First-principles data

PBEsol predicts that Fe₂CoNi (space group P4/mmm, No. 123) (biaxial ε_∥ = -2%, (001) plane) has a net magnetization of 2.0 Bohr magnetons per atom.
r2SCAN+D3(BJ) gives SiH (space group P3̄m1, No. 164) (-3% (0001) biaxial strain, out-of-plane dimension fixed) (remark: without LO-TO splitting) a highest phonon wavenumber at q = 0 (without LO–TO splitting) of 2220 1/cm.
LDA predicts that Al2AsSb (space group R3m) has an orientationally averaged effective hole mass (harmonic average) of 0.195 m₀, a VRH shear modulus G of 34.05 GPa, a Young's modulus E in the Hill approximation of 86.65 GPa, a C11 of 114.1 GPa and a C12 of 39.74 GPa.
LAK gives Si5GeN8 (space group Cc) (remark: doubtful: it includes the strain energy of another functional's geometry) a formation energy from the elements of -1.1 eV atom⁻¹.
PBE predicts that LaLuO₃ (space group P3m1, No. 156) (remark: without LO-TO splitting) has a highest phonon wavenumber at q = 0 (without LO–TO splitting) of 513 1/cm.
MACE-MPA-0 (machine-learned potential) predicts that Pb₃ZrTi₂O₉ (space group Cmmm, No. 65) has a frequency of the lowest Γ-point optical mode (negative values denote imaginary frequencies) of -187.2 1/cm.
optB88-vdW predicts that Ca₂OsO₄ (space group Cmce, No. 64) has a net magnetization of 0.1 Bohr magnetons per atom.
PBEsol predicts that Sc₃AlN₄ (space group Pmmm, No. 47) (biaxial ε_∥ = -0.75%, (100) plane) has a mean atomic volume of 10 Å³/atom.
Measurements on unstrained InSe (P63/mmc) find a band gap of 1.28 eV. LDA (VWN) predicts that β-InSe (biaxial ε_∥ = -1.5%, (0001) plane) has a computed minimum vertical band gap of 0.411 eV.
In experiments on Ag (P63/mmc), the volume is 17.81 Å³/atom (diffraction). GFN1-xTB (tight binding) gives hcp Ag a mean atomic volume of 19 Å³/atom.
MACE-MPA-0 (machine-learned potential) gives Ba2ZnMoO6 (space group Fm-3m) a mean atomic volume of 14 Å³/atom.
In experiments on BP (F-43m), the Poisson's ratio is 0.15 (polycrystal, derived from nanoindentation modulus and X-ray bulk modulus). rVV10 predicts that BP (space group R3m) has a C33 of 25.92 GPa, a C44 of 4.70 GPa and a VRH Poisson's ratio of 0.234.